ScGaO3 (R3c) (with the lattice vectors of InGaO3) was studied in DFT (PBE), where its lowest optical phonon at the zone centre (negative if imaginary) equals 133.9 cm⁻¹. Within DFT (PBE), ScMnNi4In2 (R-3m) ((0001)-plane biaxial strain: +1.5%, cell clamped out of plane) is found to have a net moment of 0.54 μB/atom. Sc2GeSiO7 (Cm) was studied in DFT (PBE), where its density equals 3.707 g/cm³, its mean distance to the nearest neighbour equals 1.764 Å, its lattice constant a equals 6.569 Å, its lattice constant b equals 8.702 Å, its lattice constant c equals 4.863 Å and its β of the conventional cell equals 102.8 °. Within DFT-LDA, hexagonal Ag2O (P-3m1) is found to have a computed band gap of 0.00 eV. In the lab, Ag2O (Pn-3m) shows a band gap of 1.46 eV. Ga4NAs3 (R3m) was studied in MACE-MPA-0 (machine-learned potential), where its volume equals 20.7 Å³/atom. EuIn2Si2 (P4mm) (+1.2% axial strain in the [001] direction) was studied in DFT (PBEsol), where its mean transverse strain equals -0.276 %. LuBiAl2O6 (P4/mmm) (pressure: 6 GPa) was studied in DFT (r2SCAN), where its volume equals 9.9 Å³/atom. Within SevenNet-0 (machine-learned potential), Ti2AlRuO6 (R3) is found to have an energy of formation of -2.47 eV/atom. Within Tersoff (force field), GeSi3 (P2/m) (+0.8% (001) biaxial strain) is found to have a lowest optical phonon at the zone centre (negative if imaginary) of 131.6 cm⁻¹. Within EAM (force field), hcp Au (P6_3/mmc) (shear strain of +3.6% between the [1-100] and [0001] directions) is found to have an energy relative to the unstrained cell of 1.426 meV/atom and a shear stress of 0.756 GPa. Within DFT (PBE), RuNiSi4 (R-3m) (remark: doubtful: it includes the strain energy of another functional's geometry) is found to have an energy of formation of -0.31 eV/atom. Within DFT (PBE), CaMnSb2 (I4/mmm) (with the lattice vectors of BaMnSb2) is found to have a net moment of 1.09 μB/atom. CaPbAl4S8 (P422) was studied in DFT (PBE), where its volume equals 23.0 Å³/atom. Within DFT (PBEsol), Cu2FeSiTe4 (Fmm2) (-0.8% (001) biaxial strain) is found to have a net moment of 0.00 μB/atom. Within DFT-LDA, rocksalt NaH (remark: without LO-TO splitting) is found to have a top optical phonon of 559 cm-1. In experiments on it, the highest zone-centre phonon is 500.3 cm⁻¹ (powder, zone-centre TO phonon). Ta3NbC4 (Cmmm) (-3% axial strain in the [001] direction) was studied in DFT (PBE), where its density of states within about 0.2 eV of the Fermi level equals 0.333 states/eV per atom and its uniaxial stress, positive in tension equals -16.30 GPa. Within DFT (PBE), InGaAlP3 (Imm2) (+2% (001) biaxial strain) (remark: doubtful) is found to have a mean electronic relative permittivity of 10.22 and a long-wavelength refractive index (mean over directions) of 3.196. Within DFT (PBE), HgSnSTe (P4/mmm) (pressure: 1.5 GPa) is found to have a volume of 26.5 Å³/atom. Within PBEsol+D3(BJ), an atomically thin sheet of GaTe (+3% in-plane uniaxial strain perpendicular to the shortest lattice vector) is found to have an energy relative to the unstrained cell of 6.009 meV/atom and a uniaxial stress, positive in tension of 1.744 N/m. Within DFT (PBEsol), cubic SrZrO3 (Pm-3m) (pressure: 6 GPa) is found to have a computed band gap of 3.35 eV. Sc3InN4 (C2/m) (+1.5% (001) biaxial strain) was studied in DFT (PBE), where its lowest optical phonon at the zone centre (negative if imaginary) equals 115.0 cm⁻¹, its mean electronic relative permittivity equals 9.739 and its long-wavelength refractive index (mean over directions) equals 3.121. Within SCAN, YMn6Sn6 (P6/mmm) (under uniaxial strain of +2.4% in the [0001] direction, other dimensions fixed) is found to have a net moment of 1.45 μB/atom. Within MEAM (force field), PdNi6 (Immm) (+0.8% (010) biaxial strain) is found to have an energy relative to the unstrained cell of 0.937 meV/atom and a mean in-plane stress, positive in tension of 1.601 GPa. V6AlSiC4 (P-6m2) was studied in PET-OMat-S (machine-learned potential), where its volume equals 10.8 Å³/atom. Within PET-OMat-S+D3(BJ) (machine-learned potential), W2MoSi6 (C222) is found to have a lowest optical phonon at the zone centre (negative if imaginary) of 147.7 cm⁻¹. Within GFN1-xTB (tight binding), Sn3Si5 (Cmm2) (+2% axial strain in the [100] direction) is found to have a volume of 24.7 Å³/atom. Within DFT-LDA, CoBr2 (P-3m1) (AFM, alternating (0001) planes) is found to have a net moment of 0.00 μB/atom. Pd3P2S8 (P-3m1) ((0001)-plane biaxial strain: -1.5%, cell clamped out of plane) was studied in PBE+D3(BJ), where its lowest optical phonon at the zone centre (negative if imaginary) equals 79.55 cm⁻¹, its mean electronic relative permittivity equals 7.563 and its long-wavelength refractive index (mean over directions) equals 2.750. Within PW91, ZrTiPd2Sn2 (P-4m2) is found to have a hole mass (harmonic mean over directions) of 0.761 m_e. SrCN2 (R-3m) was studied in DFT (PBEsol) (remark: doubtful), where its density of states within about 0.2 eV of the Fermi level equals 0.146 states/eV per atom. Within DFT (PBEsol), CaMg2Sb2 (P-3m1) (remark: without LO-TO splitting) is found to have a top optical phonon of 244 cm-1. Within LDA+U, MnPbO4 (Cmmm) is found to have a largest spin moment on one atom of 3.009 μB.